Relaxed structures from a DFT study of interstitial B in CdS (F-43m)

They can include metastable forms and reference structures, such as a clean host or a free molecule. Learned potentials proposed many of the starting structures, and made any amorphous part.

A periodic cell (BCd27S27, charge +1), relaxed in r2SCAN:
55
Lattice="-8.8163 0 8.8163 0 8.8163 8.8163 -8.8163 8.8163 0" pbc="T T T"
Cd -5.777 3.07 2.743
S -4.322 4.492 4.274
S -7.387 7.359 4.26
S -10.27 10.25 4.26
Cd -2.792 3.069 5.725
Cd -5.774 6.015 5.72
Cd -8.816 8.825 5.802
Cd -5.9 0.214 5.857
Cd -8.616 2.886 5.884
S -7.243 4.54 7.201
S -13.072 10.397 7.193
S -10.289 7.342 7.253
S -4.313 7.359 7.337
S -7.371 10.267 7.317
S -10.267 13.348 7.345
B -8.548 0.22 8.51
Cd -5.923 2.889 8.572
Cd -8.746 5.946 8.7
Cd -11.693 8.897 8.701
Cd -11.619 2.89 8.77
Cd -3.246 5.597 8.826
Cd -14.748 6.034 8.751
Cd -5.859 8.827 8.76
Cd -8.812 11.798 8.76
Cd -9.771 16.616 9.732
S -16.325 10.117 9.783
S -10.217 4.451 10.168
S -7.301 7.344 10.244
S -13.182 7.424 10.166
S -10.28 10.338 10.237
S -4.315 10.251 10.22
S -7.392 13.346 10.216
S -13.485 12.95 10.338
S -11.157 15.325 11.102
Cd -8.82 2.892 11.567
Cd -11.682 5.973 11.631
Cd -14.762 8.835 11.559
Cd -8.745 8.898 11.648
Cd -5.969 5.812 11.771
Cd -11.822 11.666 11.779
Cd -3.24 8.789 12
Cd -8.879 14.412 12.005
S -7.237 10.397 13.031
S -10.215 7.425 13.135
S -13.284 10.151 13.239
S -16.285 13.16 13.235
S -10.377 12.949 13.443
S -13.478 16.057 13.434
Cd -8.805 6.031 14.696
Cd -11.608 8.834 14.717
Cd -14.708 11.743 14.659
Cd -11.819 14.624 14.736
S -13.283 13.159 16.238
S -16.294 16.616 16.248
S -9.831 10.114 16.286
